| compound | symmetry | case | functional | remark | result | observed |
|---|---|---|---|---|---|---|
| In2AlAsSb2 | P3m1 | (11-20) surface, 9.0 Å film | PET-MAD-S 1.6+D3(BJ) (machine-learned potential) | - | E_surf 0.6 J/m² | - |
| HfSTe | - | sheet | DFT-PBE | - | work function φ 4.9 eV | - |
| VTiO4 | Cmmm | - | PET-OMat-S (machine-learned potential) | - | V/N 11 Å^3/atom | - |
| ordered Mg0.25Zn0.75O | Amm2 | (010) surface, 7.8 Å thin film | DFT-PBEsol | doubtful: the cell's symmetry or starting geometry may have kept it from a lower structure | mean distance to the closest neighbouring atom 1.884 Å; film thickness (nucleus to nucleus) 6.883 Å; shortest interatomic distance 1.839 Å | - |
| CHf2N2Ti | Imm2 | (010) surface, 9.0 Å thin film | DFT (r2SCAN) | - | density of states within about 0.2 eV of the Fermi energy 0.257 states/eV per atom | - |
| CuPt-ordered GaP0.5As0.5 | R3m | (11-20) surface, 4.0 Å thin film | DFT (LDA) | - | ionization energy 5.5 eV | - |
| orthorhombic GeS | - | 2D slab, 5L | HSE06@PBE | - | calculated VBM–CBM gap 2.1 eV | GeS (Pnma): band gap = 1.6 eV (nanostructure, 60 layers, absorption edge) |
| ReSTe | F-43m | (001) surface, 5.0 Å thin film | DFT-PBEsol | - | work function φ 4.8 eV | - |
| Bi3FeNi2S8 | R-3m | - | DFT-PBE | doubtful | ρ 5.788 g cm⁻³; mean distance to the closest neighbouring atom 2.373 Å; unit-cell parameter a 7.433 Å; c 19.01 Å; average distance from Fe to its 4 nearest neighbors 2.496 Å; average distance from Ni to its 4 nearest neighbors 2.246 Å | - |
| ordered Hg0.75Zn0.25Te | P-43m | - | DFT-PBE | - | calculated gap between the highest occupied and lowest unoccupied levels 0.000 eV | - |
| LaNi2Si2 | - | film, in (100) orientation,, ~8 Å thick, indexed on the ordered crystal's axes, outermost La replaced by Sr | DFT-PBE | doubtful | density of states within about 0.2 eV of the Fermi energy 0.621 states/eV per atom | - |
| PdSi2Ti | Pmn2_1 | (100) surface, 5.9 Å thin film | DFT-PBE | doubtful: it includes the strain energy of another functional's geometry | E_surf 1.1 J/m² | - |
| Ge2SeSnTe2 | Cm | (010) surface, 8.3 Å thin film | DFT (LDA) | - | ionization energy 4.8 eV | - |
| In4Se3S | P3m1 | Bi substituting for Se (site 1 of 3), 1 in 12 | PET-OMat-S+D3(BJ) (machine-learned potential) | - | substitution energy 2.0 eV | - |
| Ge4LaSr | P6/mmm | (11-20) surface, 4.4 Å thin film | revPBE | - | work function φ 3.4 eV | - |
| La3Mg | Pm-3m | - | optB88-vdW | doubtful | average vF 3.309 10⁵ m/s | - |
| CSi5 | I-4m2 | Ge dopant on a Si site (GeSi) (site 2 of 3), 1-in-45 replacement | WC | - | density of states within about 0.4 eV of the Fermi energy 0.105 states/eV per atom | - |
| Al3As4In2Sb | Cm | - | PET-OMAD-S (machine-learned potential) | - | GH 28.67 GPa; modulus of elasticity (Hill average) 73.79 GPa; ω_max(Γ) of the simulation cell 342.6 cm^-1; Poisson's ratio (Hill) 0.287; Vickers hardness (empirical model) 4.330 GPa; isotropic aggregate VP 4.534 km s⁻¹ | - |
| TiPdGe | P-62m | (10-10) surface, 3.8 Å film | DFT-PBEsol | - | work function φ 4.7 eV | - |
| CdZnSSe | P3m1 | - | DFT-PBE | - | GH 20.24 GPa; modulus of elasticity (Hill average) 53.77 GPa; single-crystal elastic constant C11 75.77 GPa; single-crystal elastic constant C12 38.87 GPa; single-crystal elastic constant C13 34.80 GPa; single-crystal elastic constant C33 105.3 GPa | - |
| GaI3O9 | P63 | - | DFT-PBEsol | - | V/N 14 Å^3/atom | volume = 14.56 Å³/atom (290 K, diffraction) |
| PdSi | P2_13 | - | revPBE | doubtful: it includes the strain energy of another functional's geometry | formation energy from the elements -0.3 eV per atom | PdSi (Pnma): formation enthalpy = -57.7 kJ/mol (298 K) |
| GeSi4C | P3m1 | neutral O interstitial, 24-atom cell, from the pure elements | DFT (r2SCAN) | - | E_form -3.0 eV | - |
| Cu | - | film, in (110) orientation,, t ≈ 8 Å, outermost Cu atoms replaced with Ni | DFT-PBEsol | - | net spin moment 0.1 Bohr magnetons per atom | - |